DFT results

monoclinic Ba4C4BrCl (#5)
functional: HSE06
remark: doubtful: the average over energy may be far from the value at the Fermi level itself, and can even change the other way
near-Fermi-level density of states (DOS, window half-width ≈ 0.4 eV): 0.323 states/eV per atom

AuCuIn, (001)-oriented film, roughly 14 angstroms thick, using the ordered phase's crystallographic axes, outermost indium atoms replaced by tin
functional: HSE06
remark: doubtful
workfunction: 4.48 eV

Sc4N2Te3 (Pnma)
functional: r²SCAN
a-axis length: 6.839 Å
b lattice parameter: 11.24 Å
c-axis length: 10.62 Å

rhombohedral MgHgZn2S4(11-20) surface (#160), 3.9 Å slab
functional: r²SCAN
surface energy σ: 0.36 J/m²

hexagonal YScCTe (#186)
functional: r²SCAN
near-Fermi-level density of states (DOS, window half-width ≈ 0.4 eV): 0.160 states/eV per atom

rhombohedral Al5P2Sb3 (#160), V_P⁰ center (site 1 of 2), vs. pure elements, 70 atoms/cell
functional: r²SCAN
remark: doubtful
E_f: 4.13 eV

hexagonal CaZnGe (#189)
functional: PBEsol
atomic volume: 19.8 A^3/atom

MgZn3S4 (Cm), Al substituting for Zn (site 1 of 3), 1 in 12
functional: r²SCAN
energy of substitution: 1.35 eV

chalcopyrite AgAlSe2 (I-42d), Li substituting for Ag, 1 in 8
functional: SG4
energy of substitution: -1.92 eV

YRu2Ge2 (I4/mmm), (100) surface, 4.2 Å film
functional: PET-OMat-S (machine-learned potential)
surface energy σ: 1.66 J/m²

orthorhombic YCuO3(100) surface (#62), 12.4 Å slab
functional: PBEsol
surface energy σ: 1.09 J/m²

tetragonal Mg4RhCu (#97)
functional: r²SCAN
atomic volume: 17.9 A^3/atom

trigonal CsNaPH(11-20) surface (#156), 15.2 Å slab
functional: r²SCAN
surface energy σ: 0.35 J/m²

monoclinic Sc6S5 (#12), S_i⁰ center, supercell of 33 atoms, under sulfur-rich conditions
functional: HSE06
remark: doubtful: it includes the strain energy of another functional's geometry
E_f: -3.71 eV

orthorhombic La2TiIr3Si4 (#21), In_Si center (site 2 of 3), site fraction 1/12
functional: r²SCAN
near-Fermi-level density of states (DOS, window half-width ≈ 0.4 eV): 0.618 states/eV per atom

trigonal Hf3Nb2Mo3C4 (#156), Re_Mo center (site 2 of 3), site fraction 1/12
functional: r²SCAN
remark: doubtful: the cells may differ in a second way, such as a distortion that only some of them made, so their differences needn't come from the stated change
near-Fermi-level density of states (DOS, window half-width ≈ 0.4 eV): 0.635 states/eV per atom

rhombohedral Mg3IrO6 (#148)
functional: r2SCAN+D3(BJ)-ATM
remark: not the ground state
largest local spin magnetic moment μ_spin: 1.406 μ_B

triclinic In5AlAs6 (#2), Al_i⁰ center, vs. pure elements, 36 atoms/cell
functional: PET-OMAD-S (machine-learned potential)
E_f: -0.35 eV

BaCa3Pd (I4mm)
functional: PET-OMat-S (machine-learned potential)
K0: 17 GPa

wolframite-type MgMoO4(001) surface, 9.8 Å slab
functional: PBEsol
conduction band minimum below the vacuum level: 4.89 eV

YCuSi (Pmmm), Sb substituting for Si, 1 in 8
functional: r²SCAN
a-axis length: 3.936 Å
b lattice parameter: 4.092 Å
c-axis length: 7.118 Å
mean distance between the dopant and its 3 nearest neighbours: 2.519 Å
volume change per atom: 2.552 %

Ti4N2PSb (P-6m2), C substituting for P, 1 in 4
functional: r2SCAN+rVV10
energy of substitution: 2.20 eV

BaAu2InSn, (100) film, about 9 Å thick
functional: BEEF-vdW
calculated energy gap: 0.00 eV

orthorhombic KNi2Sb2P2 (#71), Al_Ni center, 25% Al doping
functional: LDA
near-Fermi-level density of states (DOS, window half-width ≈ 0.4 eV): 0.376 states/eV per atom

ZrGe2Si3N8 (Imm2), neutral Zr-on-Ge antisite, 28-atom cell
functional: RS-DDH
calculated widest band gap in the vicinity of the Fermi level: 3.117 eV
calculated E_LUMO − E_HOMO: 3.117 eV

trigonal YSc3In2N6 (#164), Sc_In⁰ center, 36-atom host supercell
functional: HISS
calculated widest band gap in the vicinity of the Fermi level: 2.471 eV
calculated E_LUMO − E_HOMO: 2.471 eV

tetragonal Rh2WO6(001) surface (#136), 9.0 Å slab
functional: r2SCAN+SOC
surface energy σ: 1.62 J/m²

tetragonal Cu2ZnI4(101) surface (#121), 5.3 Å slab
functional: PET-MAD-S 1.6 (machine-learned potential)
surface energy σ: 0.13 J/m²

trigonal Cd3HgZn2S6 (#156), Ga_Cd center (site 1 of 3), site fraction 1/12
functional: r2SCAN+D4
calculated widest band gap in the vicinity of the Fermi level: 0.944 eV
calculated E_LUMO − E_HOMO: 0.000 eV

alpha-Ge3N4, Na_Ge center (site 2 of 2), site fraction 1/12
functional: LDA
remark: doubtful: the moment doesn't fit the electron count, so bands are partly filled on this k-mesh
total spin moment per cell: 2.726 μ_B
largest local spin magnetic moment μ_spin: 0.242 μ_B

orthorhombic CaScInO4 (#36)
functional: r²SCAN
ΔEf: -2.95 eV atom⁻¹

2H-WSe2 (#194)
functional: r2SCAN+D3(BJ)
orientationally averaged effective hole mass (harmonic average): 0.811 m0
experimental value: WSe2 (monolayer, P63/mmc): hole mass 0.45 m_e (monolayer, temperature dependence of Shubnikov-de Haas oscillation amplitude)